First-principles data

pyrochlore O7Ti2Y2 (space group Fd-3m) by vdW-DF3-opt2 => volume 11.7 Å³/atom; vs observed: volume 11.70 Å³/atom (293 K, diffraction)
LaNi (space group Cmcm) by RPBE => volume 23.9 Å³/atom
lacunar spinel AlS8V4 (space group F-43m) by DFT (PBEsol) => volume 16.5 Å³/atom
B33 HfPt by r²SCAN+D4 => volume 18.6 Å³/atom; vs observed: HfPt (Pm-3m): volume 16.85 Å³/atom (diffraction)
Na2Ti3O7 (space group P21/m) by DFT (PBE) => volume 12.4 Å³/atom; vs observed: volume 12.16 Å³/atom (diffraction)
AlC3Nb4 MAX phase by HSE06+D3 => volume 12.3 Å³/atom
F6GdK3 (space group P2_1/c) by r²SCAN0 => volume 18.8 Å³/atom
Ga2Ru (space group Fddd) by r²SCAN0 => volume 13.7 Å³/atom
B1 NY by DFT (PBEsol) => volume 14.3 Å³/atom; vs observed: volume 14.65 Å³/atom (diffraction)
N5Ta3 (space group Cmcm) by DFT (PBE) => volume 13.0 Å³/atom; vs observed: volume 12.82 Å³/atom (diffraction)
Cs2HgSe2 (space group Pbam) by r²SCAN+rVV10 => volume 40.0 Å³/atom; vs observed: volume 39.83 Å³/atom (100 K, diffraction)
xenotime O4PTb by optB88-vdW => volume 12.2 Å³/atom; vs observed: volume 12.19 Å³/atom (diffraction)